Crystal  Space group  Case  Theory  Remark  Result  measured
TiMoSe$_3$Te  P3m1  -  HSE06  -  calculated band gap E$_g$ 0.0 eV  -
Ca$_4$Cd$_4$Si$_3$Ge  I4mm  -  PBEsol  -  transverse elastic wave velocity in the polycrystal 2.737 km s⁻¹; θ$_D$^el 319.7 K  -
ZrTaSeTe$_3$  P3m1  under biaxial strain of +1% in the (0001) plane  r2SCAN+D3(BJ)  -  cell volume per atom 28 Å³/atom  -
HfZrN  P3m1  -  MS2  -  cell volume per atom 16 Å³/atom  -
Bi$_2$As$_2$STe$_5$  R3m  -  r2SCAN+rVV10  -  frequency of the lowest Γ-point optical mode (negative values denote imaginary frequencies) 15.04 cm-1  -
SnBrI$_3$  P2$_1$  external pressure of 4 GPa  r2SCAN+D3(BJ)  doubtful  calculated lowest direct band-gap energy E$_{dir}$ 1.633 eV  -
MgSiAsP  I2$_1$2$_1$2$_1$  -  SCAN+rVV10  -  hole eff. mass (directional harmonic avg.) 0.317 m₀  -
Na$_2$Cu$_2$TiTe$_4$  C2/m  -  PBEsol  -  cell volume per atom 24 Å³/atom  -
SiBr$_2$Cl  C2/m  external pressure of 0.5 GPa  HSE06+D3  -  calculated band gap E$_g$ 5.4 eV  -
GeSi$_3$  P-4m2  external pressure of 3 GPa  PBEsol  -  cell volume per atom 20 Å³/atom  -
IrSbS  P2$_1$3  in the CoSbS lattice  HLE17  -  calculated lowest direct band-gap energy E$_{dir}$ 1.690 eV  -
Zn$_4$HgTe$_5$  R3m  -  r²SCAN  -  cell volume per atom 30 Å³/atom  -
Y$_3$PS$_2$  Immm  -  LDA  -  calculated band gap E$_g$ 0.0 eV  -
Hf$_2$CN$_4$  P-3m1  -  MACE-MPA-0 (machine-learned potential)  -  enthalpy of formation -1.2 eV atom⁻¹  -
NaF$_2$H  P6$_3$/mmc  -  PET-MAD-S 1.6 (machine-learned potential)  -  enthalpy of formation -2.4 eV atom⁻¹  NaF2H (R-3m): formation enthalpy = -915.1 kJ/mol (298 K)
CuAg  Pmmn  -  PET-OMAD-S (machine-learned potential)  without LO-TO splitting  maximum zone-center phonon frequency (no LO-TO splitting) 213 cm-1  -
magnesium orthostannate  Cmc2$_1$  -  PBEsol  -  enthalpy of formation -2.3 eV atom⁻¹  -
D03 trimanganese silicide  -  ε_[001] = -2.4%, uniaxial  HSE06  doubtful  cell volume per atom 11 Å³/atom  unstrained Mn3Si (Fm-3m): volume = 11.71 Å³/atom (diffraction)
PbMg$_3$SeTe$_3$  P3m1  -  PBEsol  doubtful  hole eff. mass (directional harmonic avg.) 0.703 m₀  -
orthorhombic Co1 Fe1 Ge4 Mn2 Y2  C222  -  optB88-vdW  doubtful: it includes the strain energy of another functional's geometry  enthalpy of formation -0.5 eV atom⁻¹  -
CaNi$_2$InZn$_2$  P-3m1  -  MACE-MPA-0 (machine-learned potential)  without LO-TO splitting  maximum zone-center phonon frequency (no LO-TO splitting) 178 cm-1  -
Rb2CaF4  I4/mmm  -  PBEsol  -  enthalpy of formation -3.2 eV atom⁻¹  -
NbVN$_2$  Imm2  ε_[001] = +1.2%, uniaxial  HSE06  -  calculated band gap E$_g$ 0.0 eV  -
Cu3Au-type MnNi$_3$  -  ε_[110] = +1%, uniaxial  HSE12s  doubtful: the cell isn't fully relaxed  near-Fermi-level density of states (DOS, window half-width ≈ 0.2 eV) 0.352 states/eV per atom; spin polarization ratio near the Fermi energy -32.29 %; maximum local spin moment 4.386 μ_B; energy difference ΔE with respect to the unstrained lattice -89.28 meV per atom; uniaxial stress (+ tensile, − compressive) -6.155 GPa  unstrained MnNi3 (Pm-3m): ordered moment = 3.2 μB (for Mn, ordered alloy)